Simulation summary

Crystal & Space group & System & Method & Remark & Result & measured \\
\hline
white tin (Sn) & - & - & PBEsol & - & mean density of states in a window of roughly ±0.2 eV centred on E_F 0.452 states/eV per atom; average electron speed at the Fermi level 13.14 10⁵ m/s & - \\
sinoite (Si2N2O) & - & neutral Si vacancy (V_Si), 30-atom cell & PBE+D3 & - & total spin magnetic moment of the cell 4 μ_B; highest spin magnetic moment among all atomic sites 0.606 μ_B & - \\
α-GeSe & Pnma & free-standing 2D crystal, 3 layers & HSE06@PBE & - & computed bandgap 1.4 eV & GeSe (Pnma): band gap 1.26 eV (nanostructure, 4 layers, diffuse reflectance) \\
BiSbSTe2 & R3m & free-standing 2D crystal, 2 layers & PBE+D3(BJ) & - & energy of cleavage 0.5 J/m2 & - \\
Ge2SnSiO8 & P-1 & - & MACE-MPA-0 (machine-learned potential) & - & bulk modulus K 213 GPa & - \\
MgSn3Ge2Si2N8 & P1 & - & PBE & - & ρ 5.432 g cm⁻³; average nearest-neighbor distance 1.899 Å; lattice parameter a 5.160 Å; lattice constant b 5.571 Å; c 7.398 Å; mean nearest-neighbour (NN) distance of magnesium for a coordination number of 4 2.292 Å & - \\
NbWS4 & - & sheet & PBE & - & vacuum work function 5.9 eV & - \\
rock-salt NbC & Fm-3m & neutral Nb vacancy, 32-atom cell, Nb-rich & PET-MAD-S 1.6 (machine-learned potential) & - & energy of formation 4.1 eV & - \\
WSSe & P-3m1 & free-standing 2D crystal, 5 layers & LDA+SOC & doubtful & E_vac − E_CBM 4.0 eV & - \\
Pt2NiPdSi4 & Pm & - & PBEsol & - & mean nearest-neighbour (NN) distance of nickel for a coordination number of 10 2.568 Å; mean nearest-neighbour (NN) distance of palladium for a coordination number of 10 2.641 Å & - \\
MoN(110) surface & I4/mmm & 6.0 Å film & PBEsol & - & vacuum work function 3.8 eV & MoN (phase not stated): work function 5.33 eV (capacitor top electrode material) \\
ordered Hf0.5Zr0.5Se2 & C2/m & free-standing 2D crystal, 1 layer & WC & - & ionisation energy 5.5 eV & - \\
FeCoB(110) surface & Fmmm & 5.3 Å film & LDA & - & vacuum work function 4.6 eV & - \\
PbBrI & P3m1 & free-standing 2D crystal, 3 layers & LDA & doubtful & E_vac − E_CBM 4.1 eV & - \\
ordered WS0.5Se1.5 & P3m1 & Sb incorporated on the Se sublattice (Sb_Se) (site 2 of 3), 1 in 12 & PBE & doubtful: it includes the strain energy of another functional's geometry & substitutional energy 2.2 eV & - \\
Y2TaNbO8 & C2 & - & MACE-MPA-0+D3(BJ) (machine-learned potential) & - & average volume per atom 12 Å³/atom & - \\